Computed values

r2SCAN meta-GGA gives VTiO$_{4}$ in I$\bar{4}$m2 (starting structure Pmn2_1) a maximum spin magnetic moment on a single atom of 0.844 Bohr magnetons. DFT (PBEsol) predicts that SnSi3CGe3 in Pmm2 has an atomic volume of 19 Å3/atom. DFT-LDA predicts that TlBi in Pm-3m has an atomic volume of 29 Å3/atom. PBE+D3 gives Sb$_{2}$O$_{2}$BrI in P4mm an elastic stiffness c33 of 34.09 GPa, an elastic stiffness c44 of 2.78 GPa and a ν$_{H}$ of 0.340. PET-OMat-S+D3(BJ) (machine-learned potential) predicts that Al2NP in R3m (-0.75% uniaxial strain along [0001]) has a lowest zone-center optical phonon frequency (negative if imaginary) of 154.6 cm^-1. DFT (PBEsol) predicts that Pt$_{3}$IrSi$_{4}$ in Pm (under uniaxial strain of -2% in the [001] direction) has an atomic volume of 15 Å3/atom. DFT (PBEsol) predicts that InCu2GaO4 in P-3m1 has a conduction-band effective mass of 0.46 m₀. DFT (PBEsol) predicts that InSc$_{2}$N$_{3}$ in I4/mmm has a theoretical bandgap energy of 0.5 eV. DFT (PBEsol) predicts that SrHfO3 in Imma (+0.5% uniaxial strain along [100]) has a static dielectric constant of 33. Experiment gives unstrained SrHfO3 (orthorhombic perovskite, Pnma) a static permittivity of 26.2 (300 K, parallel-plate capacitance). GFN1-xTB (tight binding) gives MoWSe4 in P-3m1 (+2.4% uniaxial strain along [11-20]) a conduction-band effective mass of 0.98 m₀. rev-vdW-DF2 gives GeScInTe$_{4}$ in R3m an average DOS within approximately ±0.2 eV of the Fermi level of 0.349 states/eV per atom. DFT (PBEsol) gives cubic TiBaO$_{3}$ (remark: without LO-TO splitting) a highest Γ-point phonon frequency of 464 cm^-1. Experiment gives TiBaO3 (P4mm) a highest zone-centre phonon of 519 cm⁻¹ (polycrystal, Raman). MACE-MPA-0 (machine-learned potential) predicts that Pt$_{3}$Co$_{3}$Fe$_{2}$ in Pmmm (remark: without LO-TO splitting) has a highest Γ-point phonon frequency of 221 cm^-1. DFT-LDA gives AuGa2 in Fm-3m an atomic volume of 18 Å3/atom. In experiments on it, the volume is 18.57 Å³/atom (diffraction). DFT (PBE) gives B$_{3}$P$_{2}$Sb in Imm2 an E$_{form}$ of -0.1 eV per atom. r2SCAN meta-GGA gives Si-III an atomic volume of 18 Å3/atom. When Si (Ia-3) is measured, the volume is 18.26 Å³/atom (diffraction). MACE-MPA-0+D3(BJ) (machine-learned potential) gives SnPbCs$_{2}$Br$_{6}$ in Fm$\bar{3}$m (under uniaxial strain of -0.8% in the [001] direction) an atomic volume of 40 Å3/atom. DFT (PBEsol) predicts that In2GaAlO6 in P-6m2 (-2% biaxial strain in the (11-20) plane) has a static dielectric constant of 11. DFT (PBE) gives InCu7O4 in C2/m (+0.5% uniaxial strain along [001]) a hole eff. mass (directional harmonic avg.) of 1.486 m₀, an elastic strain energy of 0.024 meV/atom and a uniaxial stress σ (positive in tension) of 0.103 GPa. r2SCAN meta-GGA predicts that Zr3TiO8 in Amm2 has a longest center-to-vertex distance in the O coordination polyhedron of 2.085 Å. PET-OMat-S (machine-learned potential) predicts that Ga2PAs in P3m1 (-2% biaxial strain in the (10-10) plane) has a lowest zone-center optical phonon frequency (negative if imaginary) of 57.21 cm^-1. SevenNet-l3i5+D3(BJ) (machine-learned potential) predicts that MgZn3Te4 in P3m1 has an E$_{form}$ of -0.5 eV per atom. r2SCAN meta-GGA predicts that TiGeSi$_{2}$O$_{8}$ in P3m1 (cell parameters taken from ZrGeSi$_{2}$O$_{8}$) has a conduction-band effective mass of 3.98 m₀. SevenNet-0 (machine-learned potential) predicts that FeSb$_{3}$ skutterudite (cell parameters taken from RhSb$_{3}$) has a polycrystalline longitudinal elastic wave velocity v$_{l}$ of 3.558 km s⁻¹, a transverse acoustic velocity v$_{T}$ in polycrystalline form of 1.753 km s⁻¹ and a Debye characteristic temperature from elastic data of 198.4 K. Experiment gives FeSb3 (skutterudite, Im-3) a Debye temperature of 245 K (film, from elastic constants, nuclear inelastic scattering). DFT-LDA predicts that AlCuAg in P3m1 has an atomic volume of 14 Å3/atom. DFT-LDA gives TaMoAs2Cl2 in Cm (+2.4% uniaxial strain along [001]) an average DOS within approximately ±0.2 eV of the Fermi level of 0.505 states/eV per atom. Stillinger-Weber (force field) predicts that ZnCdTe$_{2}$ in P3m1 has a Hill shear modulus of 20.41 GPa, a Hill Young's modulus E$_{H}$ of 53.69 GPa, an elastic stiffness c11 of 83.26 GPa, an elastic stiffness c12 of 37.08 GPa, an elastic stiffness c13 of 30.83 GPa and an elastic stiffness c33 of 73.91 GPa. DFT (PBE) gives ScGaN2 in I41/amd a theoretical bandgap energy of 1.6 eV. PW91 gives rutile SnO$_{2}$ a theoretical smallest direct gap of 0.961 eV. Experimentally, it has a band gap of 3.5 eV (approximate). DFT (PBE) gives Mn$_{3}$CdSe$_{4}$ in P$\bar{3}$m1 (at 1.5 GPa) a lattice parameter a of 3.842 Å, a unit-cell parameter c of 12.58 Å, a calculated density of 6.124 g cm⁻³, an average distance from each atom to its closest neighbor of 2.702 Å and a mean Se-site bond distance (CN = 6) of 2.720 Å. vdW-DF-C09 gives K2NiF4-type RuSr$_{2}$O$_{4}$ an average DOS within approximately ±0.2 eV of the Fermi level of 0.505 states/eV per atom and a maximum spin magnetic moment on a single atom of 0.000 Bohr magnetons. DFT (PBE) gives HgZnSTe in R3m (remark: doubtful) a Hill shear modulus of 18.16 GPa, a Hill Young's modulus E$_{H}$ of 48.14 GPa, an elastic stiffness c11 of 74.29 GPa, an elastic stiffness c12 of 33.26 GPa, an elastic stiffness c13 of 28.16 GPa and an elastic stiffness c33 of 86.02 GPa.